* Ag$_{8}$Al intermetallic (space group I4/mmm), (100) face, slab thickness = 4.3 Å: DFT (r2SCAN) mean distance to the nearest neighbour 2.793 Å, distance between the film's outermost nuclei 2.776 Å, shortest distance between two atoms 2.763 Å
* Sr2MgAu4Ge3 (space group C222), Ga substituting for Ge (4-fold site), 1 in 9: DFT (PBEsol) substitution energy -0.05 eV
* IrGeP (space group Pmn21), neutral Ge-on-Ir antisite, 24-atom cell, from the pure elements: optB88-vdW (remark: doubtful: it includes the strain energy of another functional's geometry) formation energy 3.75 eV
* Fe$_{5}$Ga intermetallic (space group Cmmm), (100) face, slab thickness = 3.9 Å: HSE12 (remark: doubtful: it includes the strain energy of another functional's geometry) surface energy 1.84 J/m²
* ordered Mg$_{3}$In$_{0.5}$Al$_{0.5}$ (space group P4/mmm), cadmium on the magnesium site (next to 4 In and 8 Mg), sublattice concentration 1/24: r2SCAN+rVV10 density of states within about 0.4 eV of the Fermi level 0.389 states/eV per atom
* paramelaconite (Cu$_{4}$O$_{3}$): BEEF-vdW density of states within about 0.4 eV of the Fermi level 0.414 states/eV per atom, spin polarisation near the Fermi level 8.91 %, largest spin moment on one atom 0.306 μB; vs lab value: ordered moment 0.46 μB (for Cu, on Cu²⁺, the only magnetic site, by neutron diffraction, on a natural single crystal)
* ordered W$_{0.75}$Mo$_{0.25}$Ru$_{3}$ (space group Pmm2), neutral missing ruthenium atom (site 5 of 8), relative to the pure elements, supercell of 32 atoms: hybrid DFT (HSE06) (remark: doubtful: it includes the strain energy of another functional's geometry) formation energy 3.00 eV
* zirconium nickel silicide Zr$_{3}$NiSi$_{3}$ (space group C2/m): DFT (LDA) formation energy -1.00 eV per atom
* manganese nitride Mn$_{8}$N (space group Fm-3m), oxygen on the nitrogen site, sublattice concentration 1/4: DFT (r2SCAN) (remark: doubtful: the cells may be in different spin or electronic states, so their differences needn't come from the stated change) lattice constant a 7.492 Å, mean distance from the doped site to its 6 nearest neighbours 1.977 Å, change in volume per atom -9.649 %
* Ti$_{6}$NO$_{2}$ (space group P-31m), (11-20) face, slab thickness = 10.2 Å: hybrid DFT (HSE06) calculated band gap 0.00 eV
* ordered Sc$_{0.125}$In$_{0.875}$N (space group C2/m), carbon on the nitrogen site (site 1 of 4), sublattice concentration 1/16: r2SCAN+rVV10 substitution energy 3.45 eV
* MgY$_{5}$Sc$_{4}$ intermetallic (space group P4/mmm): BEEF-vdW density of states within about 0.4 eV of the Fermi level 1.538 states/eV per atom
* ordered Hf$_{0.25}$Zr$_{0.75}$O$_{2}$ (space group C222), yttrium on the zirconium site (site 1 of 2), sublattice concentration 1/12: HSE03 net spin moment of the cell 1 μB
* tetragonal BeAg₂SnSe₄(100) (space group I4̄), 14.7 Å film: DFT (r2SCAN) (remark: doubtful: the k-mesh, or the interpolation on it, may be too coarse) work function 5.52 eV
* PtPdNi2Si2 (space group P4mm), neutral Si-on-Pt antisite, 24-atom cell: HISS density of states within about 0.4 eV of the Fermi level 0.206 states/eV per atom
* LaCoIn$_{5}$ intermetallic (space group P4/mmm), neutral indium-on-cobalt antisite defect, 28-atom host supercell: AM05 density of states within about 0.4 eV of the Fermi level 0.494 states/eV per atom